Within r²SCAN, NbO-type tungsten mononitride (biaxial ε<sub>∥</sub> = +1%, (001) plane) is found to have a DOS within ~0.2 eV of E<sub>F</sub> of 0.264 states/eV per atom, a Drude plasma energy ħω_p averaged over directions of 5.439 eV, an in-plane Drude plasma frequency of 5.456 eV, a ħω_p,c of 5.405 eV, a direction-averaged ρλ of 11.90 10⁻¹⁶ Ω m² and an in-plane ρλ product of 11.87 10⁻¹⁶ Ω m². Within HSEsol, MgCuGa in I4mm is found to have a DOS within ~0.2 eV of E<sub>F</sub> of 0.253 states/eV per atom and an average Fermi velocity of 11.55 10⁵ m/s. Within GGA-PBEsol, In<sub>2</sub>BP<sub>3</sub> in I-4m2 (-1.5% axial strain in the [001] direction) is found to have a strain energy per atom of 1.524 meV atom⁻¹ and a uniaxial stress (tension positive) of -1.560 GPa. scandium niobate (ScNbO<sub>4</sub>) in C2/m was studied in GGA-PBEsol (remark: doubtful), where its orientationally averaged effective hole mass (harmonic average) equals 5.777 mₑ. Within r²SCAN, ordered LuSi<sub>0.25</sub>Ge<sub>0.75</sub>S in I-42m is found to have an atomic volume of 19.5 Å^3/atom. Ir<sub>2</sub>Al<sub>3</sub> in I4/mmm was studied in HSE, where its calculated band gap E<sub>g</sub> equals 0.00 eV. SrNiAuCd in R3m was studied in HISS (remark: without LO-TO splitting), where its highest-frequency Γ mode without LO–TO splitting equals 181 cm^-1. Within r²SCAN, RuCu in Amm2 is found to have a DOS within ~0.2 eV of E<sub>F</sub> of 0.913 states/eV per atom, a Drude plasma energy ħω_p averaged over directions of 3.685 eV and a direction-averaged ρλ of 10.37 10⁻¹⁶ Ω m². Within HSE, Sr4Ir2Pt2C3N in Fmmm is found to have a frequency of the lowest Γ-point optical mode (negative values denote imaginary frequencies) of 53.76 cm^-1. Y3CuPbS7 in P63 was studied in r2SCANh, where its calculated band gap E<sub>g</sub> equals 1.49 eV. TiPtSi in F-43m was studied in RPA@r2SCAN, where its formation energy from the elements equals -0.92 eV per atom. When unstrained FeV (CsCl type, ordered, Pm-3m) is measured, the ordered moment is 1.14 μB (for Fe, approximate, derived from sublattice moments of 80% ordered sample). CsCl-type FeV (biaxial ε<sub>∥</sub> = -2%, (001) plane) was studied in rSCAN (remark: doubtful), where its DOS within ~0.2 eV of E<sub>F</sub> equals 0.930 states/eV per atom, its average Fermi velocity equals 3.627 10⁵ m/s, its spin polarisation in the vicinity of the Fermi level equals 26.96 %, its maximum spin magnetic moment on a single atom equals 2.229 μ_B, its strain energy per atom equals 6.518 meV atom⁻¹ and its average in-plane normal stress (+ tensile, − compressive) equals -4.614 GPa. ordered Cd<sub>0.5</sub>Hg<sub>0.5</sub>S<sub>0.5</sub>Te<sub>0.5</sub> in Cm was studied in PET-OMAD-S (machine-learned potential), where its Voigt–Reuss–Hill shear modulus equals 14.05 GPa, its Young's modulus E in the Hill approximation equals 38.37 GPa, its Hill-averaged Poisson ratio equals 0.366, its longitudinal wave speed c<sub>L</sub> in a polycrystal equals 3.154 km/s, its v<sub>t</sub> (polycrystal) equals 1.451 km/s and its Θ<sub>D</sub> (elastic) equals 157.7 K. ordered Ba<sub>0.75</sub>Ca<sub>0.25</sub> in P-6m2 was studied in HSE, where its frequency of the lowest Γ-point optical mode (negative values denote imaginary frequencies) equals 17.82 cm^-1. TaCuGa<sub>2</sub> in P4/mmm was studied in MS1, where its formation energy from the elements equals -0.23 eV per atom. Within SevenNet-0 (machine-learned potential), ZnAlInO4 in Imma is found to have an atomic volume of 11.5 Å^3/atom. Within PET-OMat-S (machine-learned potential), Ca<sub>2</sub>N<sub>2</sub>H in C2/c (remark: without LO-TO splitting) is found to have a highest-frequency Γ mode without LO–TO splitting of 1260 cm^-1. Within HSE, TiSi<sub>5</sub>C<sub>6</sub> in P3m1 is found to have an atomic volume of 10.7 Å^3/atom. ordered Hg<sub>0.25</sub>Mg<sub>0.75</sub>Te<sub>0.5</sub>Se<sub>0.5</sub> in Amm2 was studied in HSE (remark: doubtful: it includes the strain energy of another functional's geometry), where its E<sub>mix</sub> (ref. HgMg<sub>3</sub>Te<sub>4</sub> and HgMg<sub>3</sub>Se<sub>4</sub>, both Amm2) equals 17.11 meV atom⁻¹. Mn3CrAl2B4 in Cm was studied in PET-OMat-S (machine-learned potential), where its v<sub>t</sub> (polycrystal) equals 4.991 km/s and its Θ<sub>D</sub> (elastic) equals 786.9 K. Within r²SCAN, ordered Ga<sub>0.5</sub>Al<sub>0.5</sub>P<sub>0.75</sub>Sb<sub>0.25</sub> in C2 is found to have a formation energy from the elements of -0.49 eV per atom. chalcopyrite cadmium germanium phosphide (biaxial ε<sub>∥</sub> = -2%, (110) plane) was studied in GGA-PBEsol, where its strain energy per atom equals 7.888 meV atom⁻¹ and its average in-plane normal stress (+ tensile, − compressive) equals -2.881 GPa. AgCuHgSnS<sub>4</sub> in I-4 (biaxial ε<sub>∥</sub> = +1%, (100) plane) was studied in HSE, where its atomic volume equals 23.3 Å^3/atom. Within r²SCAN, FePd<sub>4</sub>Au in Pmmm is found to have a DOS within ~0.4 eV of E<sub>F</sub> of 0.727 states/eV per atom, a spin polarisation in the vicinity of the Fermi level of -36.45 % and a maximum spin magnetic moment on a single atom of 3.523 μ_B. RbScTe<sub>2</sub> in P-3m1 was studied in GGA-PBEsol, where its formation energy from the elements equals -1.22 eV per atom. Ti<sub>2</sub>W in I4/mmm (biaxial ε<sub>∥</sub> = +3%, (001) plane) was studied in GGA-PBEsol, where its atomic volume equals 16.3 Å^3/atom. Within optPBE-vdW, TaNbV2N4 in Pmm2 is found to have a DOS within ~0.2 eV of E<sub>F</sub> of 0.126 states/eV per atom. FeIr<sub>2</sub>Cd<sub>3</sub> in P4/mmm (using the FeIr<sub>2</sub>Al<sub>3</sub> cell parameters) was studied in LDA, where its calculated band gap E<sub>g</sub> equals 0.00 eV. Within r²SCAN, ScBiSbInO<sub>6</sub> in R3 (under 6 GPa) is found to have an atomic volume of 13.5 Å^3/atom. Measurements on GeSe0.5S0.5 (alloy, Pnma) find a band gap of 1.38 eV (polarised absorption and photoreflectance). Within HSE, ordered GeSe<sub>0.5</sub>S<sub>0.5</sub> in Pmc2<sub>1</sub> is found to have a calculated band gap E<sub>g</sub> of 1.54 eV. Within r²SCAN, RuAl<sub>3</sub> in P-3m1 is found to have a c-axis resistivity–mean free path product of 6.951 10⁻¹⁶ Ω m². SnTaNbO<sub>6</sub> in Cm (biaxial ε<sub>∥</sub> = -0.5%, (001) plane) was studied in LDA, where its strain energy per atom equals 0.475 meV atom⁻¹ and its average in-plane normal stress (+ tensile, − compressive) equals -1.098 GPa.